DFT results

Crystal, Space group, Functional, Result, experimental value
Pb1 Sb2 Te4, R-3m, Boltzmann equation in r²SCAN+rVV10, "relative coherence contribution to the lattice thermal conductivity at room temperature (BTE, r2SCAN) 18.53 %; lattice thermal conductivity anisotropy ratio κ_max/κ_min at room temperature (BTE, r2SCAN) 2.35; lattice contribution to the thermal conductivity along the least conducting axis at room temperature, calculated by solving the BTE with the r²SCAN functional 0.56 W/mK; r2SCAN BTE mode-averaged phonon linewidth normalized by frequency at room temperature 3.90 %; isotropic average of the lattice thermal conductivity tensor at room temperature (Boltzmann transport, r2SCAN meta-GGA) 1.06 W/mK", -
As2 K2 Pd1, Cmcm, Boltzmann equation in r²SCAN, "relative coherence contribution to the lattice thermal conductivity at room temperature (BTE, r2SCAN) 12.91 %; lattice thermal conductivity anisotropy ratio κ_max/κ_min at room temperature (BTE, r2SCAN) 1.47; lattice contribution to the thermal conductivity along the least conducting axis at room temperature, calculated by solving the BTE with the r²SCAN functional 0.69 W/mK; mode-averaged phonon linewidth normalized by frequency at room temperature with the r2SCAN meta-GGA 5.0 %; r²SCAN-calculated mean κph at room temperature 0.797 W/mK", -
Mg2 Se4 Sn1, Pnma, Boltzmann equation in r²SCAN+rVV10, "relative coherence contribution to the lattice thermal conductivity at room temperature (BTE, r2SCAN) 10.00 %; lattice thermal conductivity anisotropy ratio κ_max/κ_min at room temperature (BTE, r2SCAN) 1.91; lattice contribution to the thermal conductivity along the least conducting axis at room temperature, calculated by solving the BTE with the r²SCAN functional 1.46 W/mK; r2SCAN BTE mode-averaged phonon linewidth normalized by frequency at room temperature 2.90 %; average κ_lat (r2SCAN+vdW, 300 K) 2.2 W/mK", -
olivine-type Mg2SiS4, Pnma, Boltzmann equation in r²SCAN+rVV10, "relative coherence contribution to the lattice thermal conductivity at room temperature (BTE, r2SCAN) 8.31 %; lattice thermal conductivity anisotropy ratio κ_max/κ_min at room temperature (BTE, r2SCAN) 1.96; lattice contribution to the thermal conductivity along the least conducting axis at room temperature, calculated by solving the BTE with the r²SCAN functional 3.71 W/mK; r2SCAN BTE mode-averaged phonon linewidth normalized by frequency at room temperature 1.39 %; average κ_lat (r2SCAN+vdW, 300 K) 5.29 W/mK", -
Cd2 Cu1 Ga1 S2 Se2, Cm, Boltzmann equation in r²SCAN+rVV10, "relative coherence contribution to the lattice thermal conductivity at room temperature (BTE, r2SCAN) 8.90 %; r2SCAN BTE mode-averaged phonon linewidth normalized by frequency at room temperature 6.44 %", -
PtSnSe, P213, Boltzmann equation in r²SCAN, "relative coherence contribution to the lattice thermal conductivity at room temperature (BTE, r2SCAN) 0.86 %; lattice thermal conductivity anisotropy ratio κ_max/κ_min at room temperature (BTE, r2SCAN) 1.00; lattice contribution to the thermal conductivity along the least conducting axis at room temperature, calculated by solving the BTE with the r²SCAN functional 10.08 W/mK; r2SCAN BTE mode-averaged phonon linewidth normalized by frequency at room temperature 0.44 %; isotropic average of the lattice thermal conductivity tensor at room temperature (Boltzmann transport, r2SCAN meta-GGA) 10.08 W/mK", -
Be2 Te3 Zn1, Cc, Boltzmann equation in r²SCAN+rVV10, "relative coherence contribution to the lattice thermal conductivity at room temperature (BTE, r2SCAN) 0.55 %; lattice thermal conductivity anisotropy ratio κ_max/κ_min at room temperature (BTE, r2SCAN) 1.17; lattice contribution to the thermal conductivity along the least conducting axis at room temperature, calculated by solving the BTE with the r²SCAN functional 16.70 W/mK; r2SCAN BTE mode-averaged phonon linewidth normalized by frequency at room temperature 0.49 %; average κ_lat (r2SCAN+vdW, 300 K) 18.23 W/mK", -
C3 N6 Sm2, R-3c, Boltzmann equation in r²SCAN, "relative coherence contribution to the lattice thermal conductivity at room temperature (BTE, r2SCAN) 17.43 %; lattice thermal conductivity anisotropy ratio κ_max/κ_min at room temperature (BTE, r2SCAN) 1.85; lattice contribution to the thermal conductivity along the least conducting axis at room temperature, calculated by solving the BTE with the r²SCAN functional 1.48 W/mK; r2SCAN BTE mode-averaged phonon linewidth normalized by frequency at room temperature 4.73 %; r²SCAN-calculated mean κph at room temperature 1.9 W/mK", -
Cu3 Nb1 S2 Te2, Cmm2, Boltzmann equation in r²SCAN+rVV10, "relative coherence contribution to the lattice thermal conductivity at room temperature (BTE, r2SCAN) 0.75 %; lattice thermal conductivity anisotropy ratio κ_max/κ_min at room temperature (BTE, r2SCAN) 1.13; lattice contribution to the thermal conductivity along the least conducting axis at room temperature, calculated by solving the BTE with the r²SCAN functional 5.78 W/mK; average frequency-normalised phonon broadening at room temperature from r2SCAN including dispersion interactions 1.4 %; average κ_lat (r2SCAN+vdW, 300 K) 6.26 W/mK", -
B1 O4 Ta1, I4_1/amd, Boltzmann equation in r²SCAN, "relative coherence contribution to the lattice thermal conductivity at room temperature (BTE, r2SCAN) 1.00 %; lattice thermal conductivity anisotropy ratio κ_max/κ_min at room temperature (BTE, r2SCAN) 1.20; lattice contribution to the thermal conductivity along the least conducting axis at room temperature, calculated by solving the BTE with the r²SCAN functional 43.13 W/mK; r2SCAN BTE mode-averaged phonon linewidth normalized by frequency at room temperature 0.65 %", -
Ga1 O6 Y3, Cmc2_1, Boltzmann equation in r²SCAN, "relative coherence contribution to the lattice thermal conductivity at room temperature (BTE, r2SCAN) 7.74 %; lattice thermal conductivity anisotropy ratio κ_max/κ_min at room temperature (BTE, r2SCAN) 1.66; lattice contribution to the thermal conductivity along the least conducting axis at room temperature, calculated by solving the BTE with the r²SCAN functional 4.37 W/mK; r2SCAN BTE mode-averaged phonon linewidth normalized by frequency at room temperature 1.81 %; r²SCAN-calculated mean κph at room temperature 5.73 W/mK", -
Cu2B2Se3S, C2, Boltzmann equation in r²SCAN, "relative coherence contribution to the lattice thermal conductivity at room temperature (BTE, r2SCAN) 2.00 %; lattice thermal conductivity anisotropy ratio κ_max/κ_min at room temperature (BTE, r2SCAN) 1.12; r2SCAN phonon thermal conductivity κph in the direction of poorest heat conduction at room temperature 6.70 W/mK; r2SCAN BTE mode-averaged phonon linewidth normalized by frequency at room temperature 1.69 %; isotropic average of the lattice thermal conductivity tensor at room temperature (Boltzmann transport, r2SCAN meta-GGA) 7.03 W/mK", -
double perovskite Sr2NdBiO6, -, Boltzmann equation in r²SCAN, "relative coherence contribution to the lattice thermal conductivity at room temperature (BTE, r2SCAN) 17.93 %; κL,max/κL,min (r2SCAN, 300 K) 1.15; r2SCAN phonon thermal conductivity κph in the direction of poorest heat conduction at room temperature 2.32 W/mK; mode-averaged phonon linewidth normalized by frequency at room temperature with the r2SCAN meta-GGA 3.7 %; isotropic average of the lattice thermal conductivity tensor at room temperature (Boltzmann transport, r2SCAN meta-GGA) 2.45 W/mK", -
Cd1 Ga1 P1 S1, R3m, Boltzmann equation in r²SCAN+rVV10, "relative coherence contribution to the lattice thermal conductivity at room temperature (BTE, r2SCAN) 0.28 %; lattice thermal conductivity anisotropy ratio κ_max/κ_min at room temperature (BTE, r2SCAN) 1.34; lattice contribution to the thermal conductivity along the least conducting axis at room temperature, calculated by solving the BTE with the r²SCAN functional 15.56 W/mK; r2SCAN BTE mode-averaged phonon linewidth normalized by frequency at room temperature 0.70 %; isotropic average of the lattice thermal conductivity tensor at room temperature (Boltzmann transport, r2SCAN meta-GGA) 19.08 W/mK", -
As2 Cu1 Ga3 Te2, P-4m2, Boltzmann equation in r²SCAN, "relative coherence contribution to the lattice thermal conductivity at room temperature (BTE, r2SCAN) 0.42 %; lattice thermal conductivity anisotropy ratio κ_max/κ_min at room temperature (BTE, r2SCAN) 1.62; lattice contribution to the thermal conductivity along the least conducting axis at room temperature, calculated by solving the BTE with the r²SCAN functional 9.42 W/mK; r2SCAN BTE mode-averaged phonon linewidth normalized by frequency at room temperature 0.68 %; isotropic average of the lattice thermal conductivity tensor at room temperature (Boltzmann transport, r2SCAN meta-GGA) 13.34 W/mK", -
chalcopyrite BeSnAs2, I-42d, Boltzmann equation in r²SCAN, "relative coherence contribution to the lattice thermal conductivity at room temperature (BTE, r2SCAN) 0.40 %; κL,max/κL,min (r2SCAN, 300 K) 1.11; r2SCAN phonon thermal conductivity κph in the direction of poorest heat conduction at room temperature 24.05 W/mK; mode-averaged phonon linewidth normalized by frequency at room temperature with the r2SCAN meta-GGA 0.3 %; isotropic average of the lattice thermal conductivity tensor at room temperature (Boltzmann transport, r2SCAN meta-GGA) 25.81 W/mK", -
S2 Si1, P2_1/c, Boltzmann equation in r²SCAN+D4, "relative coherence contribution to the lattice thermal conductivity at room temperature (BTE, r2SCAN) 2.59 %; isotropic average of the lattice thermal conductivity tensor at room temperature (Boltzmann transport, r2SCAN meta-GGA) 4.52 W/mK; average frequency-normalised phonon broadening at room temperature from r2SCAN including dispersion interactions 0.8 %; lattice contribution to the thermal conductivity along the least conducting axis at room temperature, calculated by solving the BTE with the r²SCAN functional 1.04 W/mK; lattice thermal conductivity anisotropy κ_max/κ_min at room temperature (dispersion-corrected r2SCAN) 7.69", -
Cu1 S1 Sb1, Pnma, Boltzmann equation in r²SCAN, "relative coherence contribution to the lattice thermal conductivity at room temperature (BTE, r2SCAN) 1.94 %; mode-averaged phonon linewidth normalized by frequency at room temperature with the r2SCAN meta-GGA 2.6 %", -
Be3 Te4 Zn1, P-43m, Boltzmann equation in r²SCAN+rVV10, "relative coherence contribution to the lattice thermal conductivity at room temperature (BTE, r2SCAN) 0.79 %; lattice thermal conductivity anisotropy ratio κ_max/κ_min at room temperature (BTE, r2SCAN) 1.00; lattice contribution to the thermal conductivity along the least conducting axis at room temperature, calculated by solving the BTE with the r²SCAN functional 26.14 W/mK; r2SCAN BTE mode-averaged phonon linewidth normalized by frequency at room temperature 0.44 %; isotropic average of the lattice thermal conductivity tensor at room temperature (Boltzmann transport, r2SCAN meta-GGA) 26.14 W/mK", -
Al2Ge2O7, C2/c, Boltzmann equation in r²SCAN+rVV10, "relative coherence contribution to the lattice thermal conductivity at room temperature (BTE, r2SCAN) 4.86 %; lattice thermal conductivity anisotropy ratio κ_max/κ_min at room temperature (BTE, r2SCAN) 1.05; lattice contribution to the thermal conductivity along the least conducting axis at room temperature, calculated by solving the BTE with the r²SCAN functional 11.47 W/mK; r2SCAN BTE mode-averaged phonon linewidth normalized by frequency at room temperature 1.28 %; isotropic average of the lattice thermal conductivity tensor at room temperature (Boltzmann transport, r2SCAN meta-GGA) 11.75 W/mK; direction-averaged lattice thermal conductivity κL for 20 nm grains at room temperature from dispersion-corrected r2SCAN 3.896 W/mK", -
chalcopyrite AgGaSe2, I-42d, Boltzmann equation in r²SCAN+rVV10, "relative coherence contribution to the lattice thermal conductivity at room temperature (BTE, r2SCAN) 19.73 %; lattice thermal conductivity anisotropy ratio κ_max/κ_min at room temperature (BTE, r2SCAN) 1.15; lattice contribution to the thermal conductivity along the least conducting axis at room temperature, calculated by solving the BTE with the r²SCAN functional 0.62 W/mK; r2SCAN BTE mode-averaged phonon linewidth normalized by frequency at room temperature 5.53 %; isotropic average of the lattice thermal conductivity tensor at room temperature (Boltzmann transport, r2SCAN meta-GGA) 0.68 W/mK; direction-averaged lattice thermal conductivity κL for 20 nm grains at room temperature from dispersion-corrected r2SCAN 0.531 W/mK", thermal conductivity = 1 W/(m K) (295 K)
NbCoSn, F-43m, Boltzmann equation in r²SCAN, "relative coherence contribution to the lattice thermal conductivity at room temperature (BTE, r2SCAN) 0.53 %; lattice thermal conductivity anisotropy ratio κ_max/κ_min at room temperature (BTE, r2SCAN) 1.00; lattice contribution to the thermal conductivity along the least conducting axis at room temperature, calculated by solving the BTE with the r²SCAN functional 22.63 W/mK; r2SCAN BTE mode-averaged phonon linewidth normalized by frequency at room temperature 0.57 %; isotropic average of the lattice thermal conductivity tensor at room temperature (Boltzmann transport, r2SCAN meta-GGA) 22.63 W/mK", "thermal conductivity = 9.8 W/(m K) (polycrystal, 323 K, less the electrons' part, laser flash)"
Ga2 Ge1 O5, P-1, Boltzmann equation in r²SCAN, "relative coherence contribution to the lattice thermal conductivity at room temperature (BTE, r2SCAN) 6.30 %; lattice thermal conductivity anisotropy ratio κ_max/κ_min at room temperature (BTE, r2SCAN) 1.40; lattice contribution to the thermal conductivity along the least conducting axis at room temperature, calculated by solving the BTE with the r²SCAN functional 8.19 W/mK; r2SCAN BTE mode-averaged phonon linewidth normalized by frequency at room temperature 1.68 %; isotropic average of the lattice thermal conductivity tensor at room temperature (Boltzmann transport, r2SCAN meta-GGA) 9.72 W/mK; direction-averaged κL (r2SCAN, 300 K, 20 nm grains) 2.98 W/mK", -
Lu2Hf2O7, C2/m, Boltzmann equation in r²SCAN, "relative coherence contribution to the lattice thermal conductivity at room temperature (BTE, r2SCAN) 8.03 %; lattice thermal conductivity anisotropy ratio κ_max/κ_min at room temperature (BTE, r2SCAN) 1.17; r2SCAN phonon thermal conductivity κph in the direction of poorest heat conduction at room temperature 3.97 W/mK; r2SCAN BTE mode-averaged phonon linewidth normalized by frequency at room temperature 4.19 %; isotropic average of the lattice thermal conductivity tensor at room temperature (Boltzmann transport, r2SCAN meta-GGA) 4.24 W/mK", -
In1 N2 Sc3, P6_3/mmc, Boltzmann equation in r²SCAN, "relative coherence contribution to the lattice thermal conductivity at room temperature (BTE, r2SCAN) 0.60 %; mode-averaged phonon linewidth normalized by frequency at room temperature with the r2SCAN meta-GGA 0.8 %", -
Nb1 O4 Ta1, C2/m, Boltzmann equation in r²SCAN, "relative coherence contribution to the lattice thermal conductivity at room temperature (BTE, r2SCAN) 1.89 %; lattice thermal conductivity anisotropy ratio κ_max/κ_min at room temperature (BTE, r2SCAN) 1.65; lattice contribution to the thermal conductivity along the least conducting axis at room temperature, calculated by solving the BTE with the r²SCAN functional 8.95 W/mK; r2SCAN BTE mode-averaged phonon linewidth normalized by frequency at room temperature 1.14 %; isotropic average of the lattice thermal conductivity tensor at room temperature (Boltzmann transport, r2SCAN meta-GGA) 11.25 W/mK; direction-averaged κL (r2SCAN, 300 K, 20 nm grains) 4.04 W/mK", -
Cd2 S3 Zn1, Imm2, Boltzmann equation in r²SCAN, "relative coherence contribution to the lattice thermal conductivity at room temperature (BTE, r2SCAN) 0.80 %; lattice thermal conductivity anisotropy ratio κ_max/κ_min at room temperature (BTE, r2SCAN) 1.18; lattice contribution to the thermal conductivity along the least conducting axis at room temperature, calculated by solving the BTE with the r²SCAN functional 9.30 W/mK; r2SCAN BTE mode-averaged phonon linewidth normalized by frequency at room temperature 1.01 %; r²SCAN-calculated mean κph at room temperature 10.15 W/mK", -
In4Sb3As, P-43m, Boltzmann equation in r²SCAN+rVV10, "relative coherence contribution to the lattice thermal conductivity at room temperature (BTE, r2SCAN) 1.00 %; r2SCAN BTE mode-averaged phonon linewidth normalized by frequency at room temperature 1.20 %", -
Al2 Ca1 O4, P2_1/m, Boltzmann equation in r²SCAN, "relative coherence contribution to the lattice thermal conductivity at room temperature (BTE, r2SCAN) 3.25 %; lattice thermal conductivity anisotropy ratio κ_max/κ_min at room temperature (BTE, r2SCAN) 1.78; lattice contribution to the thermal conductivity along the least conducting axis at room temperature, calculated by solving the BTE with the r²SCAN functional 12.14 W/mK; r2SCAN BTE mode-averaged phonon linewidth normalized by frequency at room temperature 1.06 %; r²SCAN-calculated mean κph at room temperature 16.7 W/mK", -
Bi2 O9 Se3, P2_1/c, Boltzmann equation in r²SCAN, "relative coherence contribution to the lattice thermal conductivity at room temperature (BTE, r2SCAN) 36.32 %; mode-averaged phonon linewidth normalized by frequency at room temperature with the r2SCAN meta-GGA 3.8 %", -
double perovskite Sr2CaMoO6, -, Boltzmann equation in r²SCAN, "relative coherence contribution to the lattice thermal conductivity at room temperature (BTE, r2SCAN) 19.32 %; κL,max/κL,min (r2SCAN, 300 K) 1.21; r2SCAN phonon thermal conductivity κph in the direction of poorest heat conduction at room temperature 2.16 W/mK; mode-averaged phonon linewidth normalized by frequency at room temperature with the r2SCAN meta-GGA 3.8 %; isotropic average of the lattice thermal conductivity tensor at room temperature (Boltzmann transport, r2SCAN meta-GGA) 2.32 W/mK", -
orthorhombic ZnGeN2, -, Boltzmann equation in r²SCAN+rVV10, "relative coherence contribution to the lattice thermal conductivity at room temperature (BTE, r2SCAN) 0.30 %; lattice thermal conductivity anisotropy ratio κ_max/κ_min at room temperature (BTE, r2SCAN) 1.07; lattice contribution to the thermal conductivity along the least conducting axis at room temperature, calculated by solving the BTE with the r²SCAN functional 64.75 W/mK; r2SCAN BTE mode-averaged phonon linewidth normalized by frequency at room temperature 0.68 %; isotropic average of the lattice thermal conductivity tensor at room temperature (Boltzmann transport, r2SCAN meta-GGA) 66.84 W/mK", -